orthorhombic BAl$_3$Sb$_2$As$_2$ (space group No. 38) by DFT (r2SCAN) => formation enthalpy -0.12 eV per atom
orthorhombic Ba$_2$ZnSb$_2$ (space group No. 72) by PET-OMAD-S (machine-learned potential) => formation enthalpy -0.87 eV per atom
trigonal Cd$_3$Hg$_3$S$_2$Se$_4$ (space group No. 156) by TPSS (remark: doubtful: it includes the strain energy of another functional's geometry) => formation enthalpy -0.37 eV per atom
S-MgCuAl$_2$ by PW91 (remark: doubtful: it includes the strain energy of another functional's geometry) => formation enthalpy -0.21 eV per atom [measured: formation enthalpy -63.3 kJ/mol]
triclinic La$_3$SiI$_5$ (space group No. 2) by PBEsol+D3 (remark: doubtful: it includes the strain energy of another functional's geometry) => formation enthalpy -1.55 eV per atom
monoclinic ScAl$_2$InO$_6$ (space group No. 8) by MACE-MPA-0 (machine-learned potential) => formation enthalpy -2.81 eV per atom
Nb$_2$AlC MAX phase (space group No. 194) by DFT (PBEsol) => formation enthalpy -0.60 eV per atom
PbCdI4 (space group P2/m) by PBE+D3(BJ) => formation enthalpy -0.90 eV per atom
orthorhombic Cu$_3$Sn (space group No. 59) by DFT (r2SCAN) (remark: doubtful: it includes the strain energy of another functional's geometry) => formation enthalpy 0.03 eV per atom [measured: formation enthalpy -32.8 kJ/mol (orthorhombic Cu3Ti type)]
hexagonal ZrRuSi (space group No. 189) by PET-MAD-S 1.6 (machine-learned potential) => formation enthalpy -1.01 eV per atom
hexagonal GaTe by PBE+D3(BJ) => formation enthalpy -0.31 eV per atom [measured: GaTe (C2/m): formation enthalpy -78 kJ/mol (298 K, calorimetry)]
tetragonal HfZrO$_4$ (space group No. 88) by DFT (r2SCAN) (remark: doubtful: it includes the strain energy of another functional's geometry) => formation enthalpy -3.82 eV per atom
orthorhombic CoNi$_3$Si$_8$ (space group No. 47) by DFT (PBEsol) => formation enthalpy -0.51 eV per atom
L10 NiCu by MACE-MPA-0 (machine-learned potential) => formation enthalpy 0.05 eV per atom
violarite (FeNi$_2$S$_4$) (space group No. 227) by AM05 (remark: doubtful: it includes the strain energy of another functional's geometry) => formation enthalpy -0.40 eV per atom
trigonal Ru$_2$RhAl$_3$ (space group No. 164) by SCAN (remark: doubtful: it includes the strain energy of another functional's geometry) => formation enthalpy -1.03 eV per atom
orthorhombic SnGeF$_4$ (space group No. 20) by SevenNet-0 (machine-learned potential) => formation enthalpy -2.18 eV per atom
orthorhombic In$_4$Al$_2$B$_2$Sb$_7$As (space group No. 38) by DFT (r2SCAN) => formation enthalpy 0.00 eV per atom
monoclinic WMoS$_2$Te$_2$ (space group No. 8) by rev-vdW-DF2 => formation enthalpy -0.55 eV per atom
tetragonal Sr$_2$SnTiO$_6$ (space group No. 99) by LAK (remark: doubtful: it includes the strain energy of another functional's geometry) => formation enthalpy -3.02 eV per atom
tetragonal Al$_2$AsPO$_8$ (space group No. 82) by MACE-MPA-0+D3(BJ) (machine-learned potential) => formation enthalpy -2.48 eV per atom
monoclinic Bi$_2$Sb$_2$S$_3$TeSe$_2$ (space group No. 6) by DFT-LDA (remark: doubtful: it includes the strain energy of another functional's geometry) => formation enthalpy -0.32 eV per atom
monoclinic TaNbP$_2$ (space group No. 7) by DFT (PBE) => formation enthalpy -1.00 eV per atom
Heusler MnCo$_2$Si (space group No. 225) by DFT (PBEsol) => formation enthalpy -0.46 eV per atom [measured: formation enthalpy -169 kJ/mol (at 298 K, by direct synthesis calorimetry)]